Calculated properties

Q: What does DFT-PBEsol give for InGaAl2O6 in R3?
A: The ΔH<sub>f</sub> is -2.44 eV per atom.

Q: What does DFT-PBEsol give for a (1 1 1) slab of Cu3Au-type Au<sub>3</sub>Li (9.2 Å thin film)?
A: The nearest-neighbor distance averaged over all atoms is 2.795 Å, the separation of the film's two opposite outermost atomic planes is 7.333 Å and the minimum nearest-neighbour distance is 2.771 Å.

Task: estimate the DFT-PBEsol result for the point defect Ge<sub>As</sub> (site 5 of 5) in Ba<sub>7</sub>Ga<sub>4</sub>As<sub>9</sub> in Pmmn, no. 59 (1/18 substitution) (remark: doubtful).
Answer: density of states within about 0.4 eV of the Fermi energy 0.167 states/eV per atom

Q: What does WC give for TiO<sub>2</sub> in P3<sub>2</sub>21, no. 154?
A: The V/N is 19.6 Å³ per atom.
When TiO2 (P42/mnm) is measured, the volume is 10.41 Å³/atom (diffraction).

Task: estimate the DFT-r2SCAN result for a freestanding sheet of CdH<sub>2</sub>O<sub>2</sub> in P-3m1, no. 164 (1 ML).
Answer: electron affinity χ 1.75 eV

Task: estimate the DFT-r2SCAN result for Ti3Ta3Ru4Cu2 in P-3m1.
Answer: density of states within about 0.4 eV of the Fermi energy 0.509 states/eV per atom

Task: estimate the DFT-PBEsol result for a neutral P vacancy (site 1 of 2) in CdP2 in Pna21 (24-atom cell) (remark: doubtful: the moment doesn't fit the electron count, so bands are partly filled on this k-mesh).
Answer: calculated widest gap in the density of states around E<sub>F</sub> 0.477 eV and calculated HOMO-LUMO gap 0.000 eV
In the lab, undoped CdP2 (phase not stated) shows a band gap of 2.02 eV.

Q: What does DFT-PBE give for HgAs<sub>2</sub>O<sub>6</sub> in P-31m, no. 162?
A: The V/N is 12.1 Å³ per atom.
In experiments on it, the volume is 11.28 Å³/atom (293 K, diffraction).

Task: estimate the DFT-PBE result for Ga<sub>4</sub>AlN<sub>3</sub>P<sub>2</sub> in Cm, no. 8.
Answer: density of states within about 0.4 eV of the Fermi energy 0.053 states/eV per atom

Task: estimate the DFT-PBE result for the point defect P<sub>C</sub> (site 2 of 2) in Ge<sub>5</sub>C<sub>3</sub> in Pmm2, no. 25 (8.33% P substitution).
Answer: density of states within about 0.4 eV of the Fermi energy 0.124 states/eV per atom

Q: What does DFT-r2SCAN give for HfMoN2 in P3?
A: The density of states within about 0.4 eV of the Fermi energy is 0.185 states/eV per atom.

Task: estimate the r²SCAN+D3(BJ) result for a (1 0 0) slab of In<sub>3</sub>P<sub>2</sub>Sb in Imm2, no. 44 (8.6 Å thin film) (remark: doubtful: it includes the strain energy of another functional's geometry).
Answer: E<sub>surf</sub> 0.69 J/m²

Q: What does DFT-r2SCAN give for AlGa<sub>2</sub>PAs<sub>2</sub> in P1, no. 1 (remark: doubtful: it includes the strain energy of another functional's geometry)?
A: The ΔH<sub>f</sub> is -0.53 eV per atom.

Q: What does DFT-PBE give for a (0 0 1) slab of Mg<sub>2</sub>ZnSi<sub>2</sub> in P2/c, no. 13 (16.7 Å thin film)?
A: The density of states within about 0.2 eV of the Fermi energy is 0.202 states/eV per atom.

Task: estimate the HSE06@PBE result for a (0001) slab of corundum-type In<sub>2</sub>O<sub>3</sub> in R-3c, no. 167 (9.7 Å thin film).
Answer: electron affinity χ 4.86 eV
As measured, In2O3 (Ia-3) has an electron affinity of 4.5 eV.

Q: What does DFT-HSE06 give for the point defect Mg<sub>Li</sub> (next to 1 Bi, 10 Li and 3 Sb) in Li<sub>6</sub>SbBi in R-3m, no. 166 (-0.5% biaxial strain in the (0001) plane (cubic {111}), 1 in 24 substituted) (remark: doubtful)?
A: The net spin magnetisation per cell is 0.250 μB and the maximum local spin moment is 0.013 μB.

Q: What does HSE06@PBE give for InAlGa2P4 in Cm?
A: The calculated E<sub>g</sub> (direct) is 1.973 eV.

Q: What does DFT-PBEsol give for a (1 1 0) slab of rock-salt BaTe in Fm-3m, no. 225 (17.5 Å thin film)?
A: The ionization energy is 3.98 eV.
Measurements on BaTe (cubic, Fm-3m) find an ionisation energy of 4.8 eV (298 K, photoelectric threshold).

Q: What does DFT-HSE06 give for ScCuS2 in P3m1?
A: The calculated band gap is 1.95 eV.
As measured, ScCuS2 (P3m1) has a band gap of 1.8 eV (optical absorption).

Q: What does rev-vdW-DF2 give for a freestanding sheet of Ge<sub>2</sub>NBr in Pmn2<sub>1</sub>, no. 31 (2-layer)?
A: The m<sub>e</sub>* is 0.25 mₑ.

Q: What does SevenNet-0 (machine-learned potential) give for MgCdSTe in P3m1, no. 156?
A: The V/N is 29.8 Å³ per atom.

Task: estimate the DFT-PBEsol result for CoNi2Sn2S2 in C2/m.
Answer: V/N 15.5 Å³ per atom

Task: estimate the DFT-r2SCAN result for Sr<sub>2</sub>AuC in Cmcm, no. 63.
Answer: density of states within about 0.2 eV of the Fermi energy 0.598 states/eV per atom

Task: estimate the DFT-PBE result for the (001) surface of Ni2GeSi in P21 (4.6 Å film).
Answer: calculated band gap 0.00 eV

Task: estimate the DFT-r2SCAN result for a (1 1 0) slab of NaLiCl<sub>2</sub> in P4/mmm, no. 123 (13.4 Å thin film).
Answer: electron affinity χ 0.81 eV

Q: What does DFT (LDA) give for a freestanding sheet of NbBiCl in P3m1, no. 156 (1 ML)?
A: The work function φ is 4.10 eV.

Q: What does optB86b-vdW give for a neutral H interstitial in MgZnF4 in Cmmm (under -2% of biaxial strain in the (001) plane ({001} on the underlying tetragonal axes), 24-atom cell)?
A: The net spin magnetisation per cell is 1 μB and the maximum local spin moment is 0.337 μB.

Task: estimate the HSE06@PBE result for the (010) surface of Ag3SnP7 in P21/m (16.5 Å film).
Answer: calculated band gap 0.61 eV

Task: estimate the DFT-PBEsol result for the neutral point defect V<sub>Al</sub> (6-fold site) in Pt<sub>2</sub>Al<sub>3</sub> in P-3m1, no. 164 (30-atom supercell, Al-rich conditions).
Answer: formation energy 2.47 eV

Task: estimate the DFT (LDA) result for the point defect In<sub>Sr</sub> in cubic SrF<sub>2</sub> (1/8 substitution).
Answer: net spin magnetisation per cell 0.967 μB and maximum local spin moment 0.452 μB

Q: What does DFT (LDA) give for the (100) surface of VCoNiSi6 in I4mm (7.2 Å film) (remark: doubtful: it includes the strain energy of another functional's geometry)?
A: The E<sub>surf</sub> is 1.82 J/m².

Q: What does DFT-PBEsol give for the (11-20) surface of CuPt-ordered InAlP2 in R3m (8.0 Å film)?
A: The E<sub>surf</sub> is 0.77 J/m².